Computed values

When the Mo2C/InGaAs2(110) interface is calculated with DFT (r2SCAN), the interfacial energy per unit area (γ_int) is 1.47 J/m^2.

When cubic ScS(100) on a monoclinic Pd5B2(11-1) substrate is calculated with r²SCAN+rVV10, the work per unit area to separate the interface into two free surfaces is 2.08 J/m^2, the shortest interatomic distance across the interface is 2.38 angstrom and the contact potential Vc is -2.06 eV.

When FeTe in bilayer form is calculated with r²SCAN+rVV10 (remark: this method failed a lab check: work of separation), the energy per unit area required to separate the layers is 0.348 J/m^2.

We ran r²SCAN+rVV10 with HSE06 band edges on 1L HfSe2/RuO2(110) (remark: this method failed a lab check: a barrier's change between two contacts, against spectra) and found that its n-SBH is 0.743 eV and its p-SBH is 0.393 eV.

When the cubic LuRh2(100)/hexagonal AlN(11-20) interface is calculated with r²SCAN+rVV10 with HSE06 band edges (remark: this method failed a lab check: a barrier's change between two metals on one substrate), the n-SBH is 3.15 eV and the p-SBH is 2.49 eV.

When the cubic BaF2(111)/rhombohedral Ga2O3(0001) heterointerface is calculated with r²SCAN+rVV10 with HSE06 band edges, the valence band offset Ev(BaF2) − Ev(Ga2O3) is -2.38 eV and the conduction band offset Ec(BaF2) − Ec(Ga2O3) is 1.82 eV.

When the cubic ZrN(100)/cubic BaS(100) interface, fit 2 is calculated with r²SCAN+rVV10 with HSE06 band edges (remark: this method failed a lab check: a barrier's change between two metals on one substrate), the n-SBH is 0.107 eV and the p-SBH is 2.96 eV.

When the cubic Pt(110)/cubic SiGe(110) interface is calculated with r²SCAN+rVV10 with HSE06 band edges (remark: this method failed a lab check: a barrier's change between two metals on one substrate), the n-SBH is 1.01 eV and the p-SBH is -0.00641 eV.

When the hexagonal CdS(11-20)/tetragonal PtS(101) heterointerface is calculated with r²SCAN+rVV10 with HSE06 band edges, the valence band offset Ev(CdS) − Ev(PtS) is -0.625 eV and the conduction band offset Ec(CdS) − Ec(PtS) is 0.000141 eV.

When cubic Rh(100) on a cubic NaCl(100) substrate is calculated with r²SCAN+rVV10 (remark: this method failed a lab check: work of separation), the work per unit area to separate the interface into two free surfaces is 0.721 J/m^2.

When P2/c ScNbO4(010) on P-421m BaS3(001) is calculated with r²SCAN+rVV10 with HSE06 band edges, the valence band offset Ev(ScNbO4) − Ev(BaS3) is -2.20 eV and the conduction band offset Ec(ScNbO4) − Ec(BaS3) is 0.486 eV.

We ran r²SCAN+rVV10 with HSE06 band edges on B-type pentoxide-structured Nb2O5(110) covered by Fe(110) and found that its n-SBH is 0.489 eV.

We ran r²SCAN+rVV10 with HSE06 band edges on P21 HfZrO4(001) [ferroelectric hafnia (100)] on P-31m SrSb2O6(10-12) and found that its valence band offset Ev(HfZrO4) − Ev(SrSb2O6) is 0.520 eV and its conduction band offset Ec(HfZrO4) − Ec(SrSb2O6) is 1.38 eV.

When the tetragonal Zr3GeO8(001)/orthorhombic Sr2Ge(100) heterointerface is calculated with r²SCAN+rVV10 with HSE06 band edges, the valence band offset Ev(Zr3GeO8) − Ev(Sr2Ge) is -3.28 eV and the conduction band offset Ec(Zr3GeO8) − Ec(Sr2Ge) is 1.65 eV.

When P63/mmc Ru(0001) on P213 PtAl(111), fit 2 is calculated with r²SCAN+rVV10, the work per unit area to separate the interface into two free surfaces is 3.89 J/m^2, the shortest interatomic distance across the interface is 2.47 angstrom and the contact potential Vc is 0.484 eV.

When CdGeN2 (Pna21) is calculated with DFT (r2SCAN), the magnetization M is 0.00 μB per atom.

When orthorhombic SrH2(100) on a cubic ZnS(110) substrate is calculated with r²SCAN+rVV10, the work per unit area to separate the interface into two free surfaces is 1.03 J/m^2, the shortest interatomic distance across the interface is 1.62 angstrom and the interface dipole barrier is -1.59 eV.

When cubic KMgF3(110) on a cubic CeO2(110) substrate is calculated with r²SCAN+rVV10, the work per unit area to separate the interface into two free surfaces is 0.915 J/m^2, the shortest interatomic distance across the interface is 2.39 angstrom and the interface dipole barrier is 1.98 eV.

When the interface of HgxZn1−xTe (x = 0.6875) with Zn0.125Cd0.875Se0.375Te0.625 grown on CdTe(001) is calculated with HSE06 + spin-orbit coupling, the conduction band offset Ec(Zn0.125Cd0.875Se0.375Te0.625) − Ec(Hg0.6875Zn0.3125Te) is 0.427 eV, the valence band offset Ev(Hg0.6875Zn0.3125Te) − Ev(Zn0.125Cd0.875Se0.375Te0.625) is 0.457 eV, the computed Eg(Hg0.6875Zn0.3125Te) is 0.176 eV and the computed Eg(Zn0.125Cd0.875Se0.375Te0.625) is 1.06 eV.

We ran DFT (r2SCAN) on FeAl (P4/mmm, no. 123) and found that its mean atomic volume is 12.6 Å3/atom. Experiment gives FeAl (Pm-3m) a volume of 12.32 Å³/atom (diffraction).

We ran r²SCAN+rVV10 with HSE06 band edges on the hexagonal AlN(10-10)/tetragonal ZnP2(001) heterointerface and found that its valence band offset Ev(AlN) − Ev(ZnP2) is -1.71 eV and its conduction band offset Ec(AlN) − Ec(ZnP2) is 1.81 eV.

We ran r²SCAN+rVV10 with HSE06 band edges on the tetragonal BiOCl(001)/tetragonal BiOF(001) heterointerface and found that its valence band offset Ev(BiOCl) − Ev(BiOF) is -0.755 eV and its conduction band offset Ec(BiOCl) − Ec(BiOF) is -1.59 eV.

When a (0001)-oriented surface of Zr2Ta2GaB6 (R-3m, no. 166) is calculated with DFT (r2SCAN), the specific surface energy is 2.08 J/m^2.

When NbNi2Te3 in bilayer form is calculated with r²SCAN+rVV10 (remark: this method failed a lab check: work of separation), the energy per unit area required to separate the layers is 0.356 J/m^2.

When Ti9Re7Ni2 (P-31m, no. 162) (partner: Cu(111), face: (1 0 0)) is calculated with DFT (r2SCAN), the work of adhesion Wad on Cu(111) (r2SCAN) is 3.52 J/m^2, the adhesion-to-cohesion ratio for contact with copper (111) at the r²SCAN level is 1.12 and the interfacial energy with Cu(111) (r2SCAN) is 0.74 J/m^2.

We ran DFT (r2SCAN) on a (120)-oriented surface of BeZnGa4SnGeP8 (Pmn2_1, no. 31) and found that its specific surface energy is 0.73 J/m^2.

We ran r²SCAN+rVV10 on P63/mmc Ho(0001) on P63mc AlN(0001)B, fit 2 and found that its shortest interatomic distance across the interface is 2.26 angstrom.

When cubic Fe(100) on an orthorhombic SrSnO3(010) substrate is calculated with r²SCAN+rVV10, the shortest interatomic distance across the interface is 1.96 angstrom and the interface dipole barrier is 0.0784 eV.

We ran r²SCAN+rVV10 on monoclinic Cu2SnS3(010) on a monoclinic Cu2GeSe3(010) substrate, fit 2 and found that its work per unit area to separate the interface into two free surfaces is 1.19 J/m^2, its shortest interatomic distance across the interface is 2.25 angstrom and its interface dipole barrier is 0.135 eV.

We ran HSE06 + spin-orbit coupling on the interface of InAs1−xSbx (x = 0.0625) with InxGa1−xSb (x = 0.4375) grown on InAs(001) and found that its conduction band offset Ec(In0.4375Ga0.5625Sb) − Ec(InAs0.9375Sb0.0625) is 0.789 eV, its valence band offset Ev(InAs0.9375Sb0.0625) − Ev(In0.4375Ga0.5625Sb) is -0.669 eV, its computed Eg(InAs0.9375Sb0.0625) is 0.212 eV and its computed Eg(In0.4375Ga0.5625Sb) is 0.333 eV.

When Hf2OsZn (P4/mmm, no. 123) is calculated with DFT (r2SCAN), the formation enthalpy is -0.50 eV per atom.

When LiCa2YHf3ZrO12 (P4_1, no. 76) is calculated with DFT (r2SCAN), the formation enthalpy is -3.58 eV per atom.